First-principles data

Compound, Symmetry, Case, Functional, Remark, Mean atomic volume [A^3/atom], experiment
WMo2S4Se2, P3m1, +0.75% uniaxial strain along [1-100], GFN1-xTB (tight binding), doubtful: it relaxed to a cell whose proportions differ from the given one's by over 8%, 18.0, -
zinc-blende AlP, F-43m, -, r2SCAN meta-GGA, -, 20.5, -
cubic perovskite AlYO3, No. 221, under an applied pressure of 2.5 GPa, DFT (PBEsol), -, 9.9, AlYO3 (P63/mmc) at ambient pressure: volume 12.34 Å³/atom (diffraction)
IrZr2, No. 140, -0.5% (001) biaxial strain, r2SCAN meta-GGA, -, 20.3, -
Ti6TaHfSi8, No. 25, -, DFT (PBE), -, 15.2, -
Ta2O5, No. 139, -, SevenNet-0 (machine-learned potential), -, 19.3, Ta2O5 (Pmmm): volume 12.73 Å³/atom (diffraction)
Sn3CuO4, No. 99, -, r²SCAN+rVV10, -, 16.3, -
ZrWS2Se2, No. 6, -, r²SCAN+D3(BJ), -, 21.3, -
vacancy-ordered double perovskite SnRb2Br6, No. 225, +3% (110) biaxial strain, DFT (PBEsol), -, 34.8, -
Sn3La2Li2Se10, No. 139, under an applied pressure of 4 GPa, PET-MAD-S 1.6 (machine-learned potential), -, 22.9, -
SnNiLa2O6, No. 14, +1% (001) biaxial strain, DFT (PBE), -, 13.4, -
Au7TlO4, No. 12, -, DFT (PBEsol), -, 18.4, -
rock salt InAs, No. 225, -, DFT (PBE), -, 23.8, InAs (F-43m): volume 27.79 Å³/atom (diffraction)
Ge2AsScO5, No. 156, -, rev-vdW-DF2, -, 14.6, -
K6ZnTe4, P63mc, +2% biaxial strain in the (0001) plane, PET-MAD-S 1.6 (machine-learned potential), -, 39.3, -
LaFeO3, R-3c, at 4 GPa, DFT (PBEsol), -, 10.9, LaFeO3 (Pnma) at ambient pressure: volume 12.11 Å³/atom (diffraction)
NbYO4, No. 13, +0.8% (001) biaxial strain, PET-MAD-S 1.6 (machine-learned potential), -, 12.4, unstrained NbYO4 (C2/c): volume 12.22 Å³/atom (diffraction)
W2Mo2S5Se3, P3m1, +3% biaxial strain in the (0001) plane, PBE+D3(BJ), -, 19.1, -
Sn2Cu3Ag3, No. 25, -, MACE-MPA-0 (machine-learned potential), -, 17.1, -
ordered Mg0.4Zn0.6O, No. 8, -2.4% (001) biaxial strain, r2SCAN meta-GGA, -, 11.6, -
HfSi3O8, C2, -, optB88-vdW, -, 15.6, -
SiC, No. 187, -, PW91, -, 9.4, "SiC (51-layer polytype, R3m): volume 10.34 Å³/atom (diffraction)"
Bi2V3Sc3, No. 38, under an applied pressure of 2 GPa, DFT (PBE), doubtful, 19.5, -
ZnSnF6, Pm, -1% biaxial strain in the (100) plane, PBE+D3(BJ), -, 13.1, unstrained ZnSnF6 (R-3): volume 13.55 Å³/atom (diffraction)
LuFe2O4, C2/m, -, DFT (PBE), -, 12.2, LuFe2O4 (R-3m): volume 12.34 Å³/atom (diffraction)
TiZrPb2O6, No. 25, +1% (001) biaxial strain, MACE-MPA-0 (machine-learned potential), -, 14.6, -
Tl3I2Br, No. 187, -, DFT (PBEsol), -, 38.7, -
antiperovskite Mn4N, -, -, DFT (PBE), doubtful, 10.5, volume 11.57 Å³/atom (diffraction)
BiAgSe2, No. 123, -, DFT (PBE), -, 25.4, BiAgSe2 (R-3m): volume 24.77 Å³/atom (diffraction)
rock-salt CdTe, Fm-3m, -, DFT (PBE), -, 28.8, CdTe (F-43m): volume 34.01 Å³/atom (diffraction)
ordered Mg0.5Zn0.5O, No. 123, uniaxial [100] strain of -3%, rigid-ion Morse (force field), -, 9.1, -
W3TaO8, No. 47, -, PET-OMAD-S (machine-learned potential), -, 11.2, -